First-principles data

[DFT (PBEsol)] LaTaO4 [C2/m, no. 12] (remark: without LO-TO splitting): top zone-centre optical mode = 802 1/cm [experiment: LaTaO4 (P21/c): highest zone-centre phonon 832 cm⁻¹ (polycrystal, 97.5% dense, infrared reflectivity fit)]
[SevenNet-0 (machine-learned potential)] NiCu2Al [F-43m], on the lattice of PtCu2Al (remark: without LO-TO splitting): top zone-centre optical mode = 225 1/cm
[r2SCAN meta-GGA] BeZn2CdTe4 [P-42m, no. 111], with the lattice vectors of BeMgZn2Te4 (remark: without LO-TO splitting): top zone-centre optical mode = 406 1/cm
[PET-OMat-S+D3(BJ) (machine-learned potential)] AlSBr [C2/m, no. 12] (remark: without LO-TO splitting): top zone-centre optical mode = 493 1/cm
[PET-MAD-S 1.6 (machine-learned potential)] SiC [Imm2] (remark: without LO-TO splitting): top zone-centre optical mode = 880 1/cm [experiment: SiC (3-layer polytype, F-43m): highest zone-centre phonon 795 cm⁻¹ (Raman)]
[DFT (PBEsol)] Mn2AlGe [I4mm, no. 107] (remark: without LO-TO splitting): top zone-centre optical mode = 433 1/cm
[vdW-DF-C09] GeSe [Cmcm, no. 63] (remark: without LO-TO splitting): top zone-centre optical mode = 299 1/cm [experiment: GeSe (gamma, hexagonal layered, P63mc): highest zone-centre phonon 269 cm⁻¹ (Raman spectroscopy)]
[r2SCAN meta-GGA] Cr5Ru3 [P4/mmm] (remark: without LO-TO splitting): top zone-centre optical mode = 336 1/cm
[HISS] CaAu2Ge2 [I4/mmm, no. 139] (remark: without LO-TO splitting): top zone-centre optical mode = 260 1/cm
[DFT (PBEsol)] GaAlSSe2 [Cc, no. 9], (001) biaxial strain, ε = -4.5% (remark: without LO-TO splitting): top zone-centre optical mode = 487 1/cm
[MACE-MPA-0 (machine-learned potential)] CdSc2ZrO [P4/mmm, no. 123], with the lattice vectors of MgSc2ZrO (remark: without LO-TO splitting): top zone-centre optical mode = 365 1/cm
[r2SCAN meta-GGA] ZnRh2In [Fm-3m, no. 225] (remark: without LO-TO splitting): top zone-centre optical mode = 207 1/cm
[HISS] GeS2 [I-42d, no. 122], (110) biaxial strain, ε = -1.2% (remark: without LO-TO splitting): top zone-centre optical mode = 435 1/cm
[r2SCAN meta-GGA] Al4NP2As [R3m], at 6 GPa (remark: without LO-TO splitting): top zone-centre optical mode = 728 1/cm
[HSE06 hybrid DFT] LaRuNAs [P4/nmm, no. 129] (remark: without LO-TO splitting): top zone-centre optical mode = 674 1/cm
[PET-MAD-S 1.6 (machine-learned potential)] FrKI2 [R-3m, no. 166] (remark: without LO-TO splitting): top zone-centre optical mode = 100 1/cm
[WC] Ga2AlN2P [Imm2] (remark: without LO-TO splitting): top zone-centre optical mode = 655 1/cm
[SG4] Ag2HgGeSe2Te2 [Fmm2] (remark: without LO-TO splitting): top zone-centre optical mode = 240 1/cm
[DFT (PBEsol)] rhombohedral KNbO3 [R3m, no. 160], (11-20) biaxial strain, ε = +2% (remark: without LO-TO splitting): top zone-centre optical mode = 589 1/cm [experiment: unstrained KNbO3 (R3m): highest zone-centre phonon 600 cm⁻¹ (A1(TO) frequency)]
[DFT (PBEsol)] Ca2FeCo3Si2P2 [C2, no. 5], (001) biaxial strain, ε = +2.4% (remark: without LO-TO splitting): top zone-centre optical mode = 401 1/cm
[DFT-LDA] Bi2STeCl2 [P3m1], +2% uniaxial strain along [0001], other dimensions held (remark: without LO-TO splitting): top zone-centre optical mode = 253 1/cm
[DFT (PBEsol)] AlB4N3P2 [R3m, no. 160] (remark: without LO-TO splitting): top zone-centre optical mode = 1095 1/cm
[PET-OMat-S (machine-learned potential)] BeHgZnSe3 [Imm2] (remark: without LO-TO splitting): top zone-centre optical mode = 471 1/cm
[SevenNet-0 (machine-learned potential)] K5H4F [R-3m], +3.6% shear strain between [0001] and [11-20] (remark: without LO-TO splitting): top zone-centre optical mode = 692 1/cm